Simulation summary

Q: What does HSE give for a neutral B vacancy in MgB2C2 (Pnnm) (60-atom cell)?
A: The calculated maximum bandgap in the neighbourhood of the Fermi energy is 0.833 eV, the calculated HOMO-LUMO gap is 0.833 eV, the total spin moment per cell is 1 μB and the maximum atom-resolved spin moment is 0.251 μB.

Task: estimate the HSE result for S substituting for Se in Mg3HgSe4 (P-43m) (1 in 16).
Answer: calculated maximum bandgap in the neighbourhood of the Fermi energy 2.305 eV and calculated HOMO-LUMO gap 2.305 eV

Q: What does M08-SO give for a lead substitutional on barium (PbBa) in BaSc2ZrO6 (Pmn2_1) (1 of 4 replaced)?
A: The calculated maximum bandgap in the neighbourhood of the Fermi energy is 7.737 eV and the calculated HOMO-LUMO gap is 7.737 eV.

Task: estimate the MS-PBEl result for a neutral hydrogen interstitial defect (H_i) in Ge2OF4 (Cc) (28-atom host supercell).
Answer: calculated maximum bandgap in the neighbourhood of the Fermi energy 1.609 eV and calculated HOMO-LUMO gap 1.331 eV

Q: What does MS-B86bl give for a neutral native fluorine interstitial (F_i) in RbNaPtF6 (P312) (27-atom host supercell)?
A: The calculated maximum bandgap in the neighbourhood of the Fermi energy is 3.051 eV and the calculated HOMO-LUMO gap is 0.000 eV.

Q: What does HSE give for a cadmium substitutional on indium (CdIn) in rock salt indium nitride (Fm-3m) (1 of 16 replaced)?
A: The calculated maximum bandgap in the neighbourhood of the Fermi energy is 0.767 eV and the calculated HOMO-LUMO gap is 0.000 eV.
Experimentally, undoped InN (phase not stated) has a band gap of 0.7 eV (typical value).

Task: estimate the GGA-PBEsol result for a tungsten substitutional on tantalum (WTa) in LaLu2TaO7 (Cmcm) (1 of 4 replaced).
Answer: calculated maximum bandgap in the neighbourhood of the Fermi energy 2.566 eV and calculated HOMO-LUMO gap 0.140 eV

Task: estimate the HSE result for hexagonal delafossite YCuO2.
Answer: calculated maximum bandgap in the neighbourhood of the Fermi energy 3.987 eV and calculated HOMO-LUMO gap 3.987 eV
As measured, YCuO2 (phase not stated) has an optical gap of 3.5 eV.

Q: What does HSE06+D3(BJ) give for a neutral gold vacancy (VAu) (site 1 of 2) in AuAsS4 (P-1) (36-atom host supercell) (remark: doubtful)?
A: The calculated maximum bandgap in the neighbourhood of the Fermi energy is 1.318 eV.

Task: estimate the HSE result for indium tantalate (Cmmm).
Answer: calculated maximum bandgap in the neighbourhood of the Fermi energy 4.150 eV and calculated HOMO-LUMO gap 4.150 eV

Task: estimate the rev-vdW-DF2 result for N2H3I3 (P21/m).
Answer: calculated maximum bandgap in the neighbourhood of the Fermi energy 0.922 eV and calculated HOMO-LUMO gap 0.922 eV

Q: What does LC-ωPBE give for Ga8PAs5Sb2 (Pmm2)?
A: The calculated maximum bandgap in the neighbourhood of the Fermi energy is 5.395 eV and the calculated HOMO-LUMO gap is 5.395 eV.

Task: estimate the r2SCAN0 result for an antimony substitutional on tellurium (SbTe) in Bi2STeCl2 (P3m1) (Sb doping level: 25%) (remark: doubtful).
Answer: calculated maximum bandgap in the neighbourhood of the Fermi energy 1.256 eV, total spin moment per cell 0.000 μB and maximum atom-resolved spin moment 0.000 μB

Q: What does r²SCAN give for a bromine substitutional on sulfur (BrS) (3-fold site) in Ag2Cr2SiS6 (C2/m) (1 of 18 replaced) (remark: not the ground state)?
A: The calculated maximum bandgap in the neighbourhood of the Fermi energy is 0.932 eV and the calculated HOMO-LUMO gap is 0.000 eV.

Q: What does B3PW91 give for a gallium substitutional on niobium (GaNb) in ferroelectric lithium niobate (1 of 8 replaced)?
A: The calculated maximum bandgap in the neighbourhood of the Fermi energy is 2.651 eV, the calculated HOMO-LUMO gap is 1.878 eV, the total spin moment per cell is 2 μB and the maximum atom-resolved spin moment is 0.524 μB.
In experiments on undoped LiNbO3 (R3c), the optical gap is 3.8 eV (single crystal, onset of fundamental absorption, approximate).

Q: What does HSE give for a rhenium substitutional on gallium (ReGa) (6-fold site) in Ga2GeO5 (Pnnm) (1 of 8 replaced)?
A: The calculated maximum bandgap in the neighbourhood of the Fermi energy is 2.566 eV, the calculated HOMO-LUMO gap is 0.148 eV, the total spin moment per cell is 2 μB and the maximum atom-resolved spin moment is 1.802 μB.

Q: What does LDA give for Y2Sc4O9 (Cm)?
A: The calculated maximum bandgap in the neighbourhood of the Fermi energy is 3.504 eV and the calculated HOMO-LUMO gap is 3.504 eV.

Q: What does DD-r2SCANH give for a neutral nitrogen vacancy (VN) (3-fold site) in BSiPN4 (R3) (56-atom host supercell)?
A: The calculated maximum bandgap in the neighbourhood of the Fermi energy is 3.307 eV, the calculated HOMO-LUMO gap is 3.307 eV, the total spin moment per cell is 1 μB and the maximum atom-resolved spin moment is 0.123 μB.

Q: What does HSE give for a neutral fluorine vacancy (VF) in KMnF2Cl2 (C2/m) (24-atom host supercell) (remark: not the ground state)?
A: The calculated maximum bandgap in the neighbourhood of the Fermi energy is 2.134 eV, the calculated HOMO-LUMO gap is 2.134 eV, the total spin moment per cell is 17 μB and the maximum atom-resolved spin moment is 4.166 μB.

Task: estimate the HSE result for Co substituting for Ga in AgCd2GaS4 (Pmn21) (1 in 4).
Answer: calculated maximum bandgap in the neighbourhood of the Fermi energy 1.394 eV, calculated HOMO-LUMO gap 1.394 eV, total spin moment per cell 4 μB and maximum atom-resolved spin moment 2.804 μB
Experiment gives undoped AgCd2GaS4 (Pmn21) a band gap of 2.15 eV (300 K).

Q: What does DD-RSH-CAM+SOC give for a sulfur substitutional on selenium (SSe) (site 4 of 5) in Cd8Se7Te (Pm) (1 of 14 replaced)?
A: The calculated maximum bandgap in the neighbourhood of the Fermi energy is 1.451 eV and the calculated HOMO-LUMO gap is 1.451 eV.

Task: estimate the B3LYP result for Cd7S3SeTe3 (Cm).
Answer: calculated maximum bandgap in the neighbourhood of the Fermi energy 0.984 eV and calculated HOMO-LUMO gap 0.984 eV

Task: estimate the GGA-PBEsol result for a tellurium substitutional on phosphorus (TeP) (next to 1 Al and 3 In) in InAl3P2As2 (P3m1) (1 of 18 replaced).
Answer: calculated maximum bandgap in the neighbourhood of the Fermi energy 1.457 eV and calculated HOMO-LUMO gap 0.000 eV

Task: estimate the r²SCAN result for CdGa4O7 (C2/c).
Answer: calculated maximum bandgap in the neighbourhood of the Fermi energy 2.646 eV and calculated HOMO-LUMO gap 2.646 eV

Q: What does HSE06+D3(BJ) give for an antimony substitutional on titanium (SbTi) in Hf4TiS10 (P-3m1) (1 of 4 replaced)?
A: The calculated maximum bandgap in the neighbourhood of the Fermi energy is 0.351 eV and the calculated HOMO-LUMO gap is 0.000 eV.

Q: What does HISS give for a neutral oxygen interstitial defect (O_i) in Sc5AlN6 (Pmmm) (48-atom host supercell)?
A: The calculated maximum bandgap in the neighbourhood of the Fermi energy is 1.828 eV and the calculated HOMO-LUMO gap is 1.828 eV.

Q: What does GGA-PBEsol give for K-site Rb in KH₂N (P2₁2₁2) (1-in-16 replacement)?
A: The calculated maximum bandgap in the neighbourhood of the Fermi energy is 2.386 eV and the calculated HOMO-LUMO gap is 2.386 eV.

Task: estimate the HSE result for N substituting for O (next to 2 Sn and 2 Zn) in Zn4HfSnO8 (P2/m) (1 in 16) (remark: doubtful).
Answer: calculated maximum bandgap in the neighbourhood of the Fermi energy 2.058 eV

Q: What does HSE give for As substituting for S in Cu2B2SSe3 (C2) (1 in 4)?
A: The calculated maximum bandgap in the neighbourhood of the Fermi energy is 1.493 eV, the calculated HOMO-LUMO gap is 0.464 eV, the total spin moment per cell is 1 μB and the maximum atom-resolved spin moment is 0.167 μB.

Q: What does HSE give for MgHg3Te4 (Pmn21)?
A: The calculated maximum bandgap in the neighbourhood of the Fermi energy is 0.785 eV and the calculated HOMO-LUMO gap is 0.785 eV.

Q: What does LDA give for P substituting for S (site 1 of 3) in WMo3S3Se5 (Pm) (1 in 6)?
A: The calculated maximum bandgap in the neighbourhood of the Fermi energy is 0.476 eV and the calculated HOMO-LUMO gap is 0.000 eV.

Q: What does HISS give for a selenium substitutional on oxygen (SeO) (2-fold site) in weberite calcium pyroantimonate (1 of 28 replaced)?
A: The calculated maximum bandgap in the neighbourhood of the Fermi energy is 3.555 eV and the calculated HOMO-LUMO gap is 3.555 eV.
In experiments on undoped Ca2Sb2O7 (Imma), the band gap is 3.6 eV (powder).